{"compound": "OTi3Zn", "space_group": "P63/mmc, #194", "method": "LDA", "density of electronic states g(E) within roughly 0.2 eV on either side of the Fermi level [states/eV per atom]": 0.962}
{"compound": "C16 NiZr2", "space_group": "I4/mcm, #140", "method": "PET-OMat-S (machine-learned potential)", "volume per atom [Å³ per atom]": 18.5, "experimental value": "volume = 18.47 Å³/atom (diffraction)"}
{"compound": "Pd5CdSe", "space_group": "P4/mmm", "system": "on the lattice of Pd5InSe", "method": "HSE", "computed electronic band gap [eV]": 0.00}
{"compound": "Cu2SiO4", "space_group": "I-42d", "system": "+1.6% biaxial strain in the (001) plane, other dimensions held", "method": "r²SCAN", "remark": "without LO-TO splitting", "highest-frequency Γ mode without LO–TO splitting [cm^-1]": 870}
{"compound": "Cr3N2", "space_group": "R-3m, #166", "method": "PET-OMat-S (machine-learned potential)", "volume per atom [Å³ per atom]": 9.5}
{"compound": "LiSbSr", "space_group": "P-6m2, #187", "method": "GGA-PBEsol", "formation energy from the elements [eV atom⁻¹]": -0.88}
{"compound": "N3Ti2Zr", "space_group": "I4/mmm, #139", "method": "GGA-PBEsol", "volume per atom [Å³ per atom]": 10.3}
{"compound": "Cd4S3SeTe2Zn2", "space_group": "C2, #5", "method": "MACE-MPA-0 (machine-learned potential)", "volume per atom [Å³ per atom]": 27.9}
{"compound": "AlHf4N4", "space_group": "I4/m, #87", "system": "at 16 gigapascals", "method": "GGA-PBEsol", "remark": "without LO-TO splitting", "highest-frequency Γ mode without LO–TO splitting [cm^-1]": 614}
{"compound": "AlIn2Ir3", "space_group": "P4/mmm, #123", "method": "PET-OMAD-S (machine-learned potential)", "modulus of rigidity (Hill average) [GPa]": 77.94, "Young's modulus E in the Hill approximation [GPa]": 206.7, "elastic stiffness c11 [GPa]": 327.4, "elastic stiffness c12 [GPa]": 107.1, "elastic stiffness c13 [GPa]": 164.0, "elastic stiffness c33 [GPa]": 254.7}
{"compound": "Fr2H4Zn", "space_group": "I4/mmm, #139", "method": "r2SCAN+SOC", "volume per atom [Å³ per atom]": 19.5}
{"compound": "AgCu4Zr", "space_group": "F-43m, #216", "method": "r²SCAN", "remark": "without LO-TO splitting", "highest-frequency Γ mode without LO–TO splitting [cm^-1]": 323}
{"compound": "MgYAl4", "space_group": "P-3m1", "method": "WC", "computed electronic band gap [eV]": 0.00}
{"compound": "HfN2Ta", "space_group": "P-3m1, #164", "method": "GGA-PBEsol", "remark": "without LO-TO splitting", "highest-frequency Γ mode without LO–TO splitting [cm^-1]": 513}
{"compound": "Al2As2In4NSb3", "space_group": "Pm, #6", "method": "r2SCAN+D4", "remark": "doubtful: it includes the strain energy of another functional's geometry", "formation energy from the elements [eV atom⁻¹]": -0.18}
{"compound": "ordered Ba0.5Sr0.5AlGaO4", "space_group": "P-3, #147", "system": "+1% (0001) biaxial strain, out-of-plane dimension fixed", "method": "HSE", "computed electronic band gap [eV]": 5.28}
{"compound": "BeMgP4Sn2", "space_group": "I-42m, #121", "method": "r²SCAN", "remark": "without LO-TO splitting", "highest-frequency Γ mode without LO–TO splitting [cm^-1]": 529}
{"compound": "ordered Mg0.2Zn0.8Se0.2Te0.8", "space_group": "Imm2, #44", "method": "TPSS", "remark": "doubtful: it includes the strain energy of another functional's geometry", "formation energy from the elements [eV atom⁻¹]": -0.54}
{"compound": "AlBaGa2Zn", "space_group": "I-4m2, #119", "method": "LDA", "remark": "without LO-TO splitting", "highest-frequency Γ mode without LO–TO splitting [cm^-1]": 260}
{"compound": "BaGaPtSr", "space_group": "R3m, #160", "method": "HSE", "formation energy from the elements [eV atom⁻¹]": -0.71}
{"compound": "ordered Sc0.125Ga0.75Al0.125N", "space_group": "P-42m, #111", "method": "GGA-PBEsol", "modulus of rigidity (Hill average) [GPa]": 87.60, "Young's modulus E in the Hill approximation [GPa]": 226.5, "elastic stiffness c11 [GPa]": 251.6, "elastic stiffness c12 [GPa]": 147.1, "elastic stiffness c13 [GPa]": 147.5}
{"compound": "Cs2TlVSe4", "space_group": "I-42m", "system": "-2.25% uniaxial strain along [110], other dimensions held", "method": "r²SCAN", "computed electronic band gap [eV]": 1.85}
{"compound": "CCuLa2Ni", "space_group": "P4/mmm, #123", "system": "using the La2NiZnC cell parameters", "method": "r²SCAN", "density of electronic states g(E) within roughly 0.2 eV on either side of the Fermi level [states/eV per atom]": 0.804, "highest spin moment of any atom [μ_B]": 0.000, "ħω_p (directional average) [eV]": 4.257, "in-plane Drude plasma frequency [eV]": 3.571, "Drude ħω_p (c-axis component) [eV]": 5.372, "orientationally averaged ρλ figure of merit [10⁻¹⁶ Ω m²]": 11.94}
{"compound": "GaInTe", "space_group": "P3m1, #156", "system": "-2% uniaxial deformation along [0001]", "method": "r²SCAN", "a-axis lattice constant [angstrom]": 4.273, "length of lattice vector c [angstrom]": 5.219, "mass per unit volume [g/cc]": 6.280, "nearest-neighbor distance averaged over all atoms [angstrom]": 2.949, "shortest In–neighbor distance in the first coordination shell [angstrom]": 2.996, "distance from In to its farthest first-shell neighbor [angstrom]": 3.144}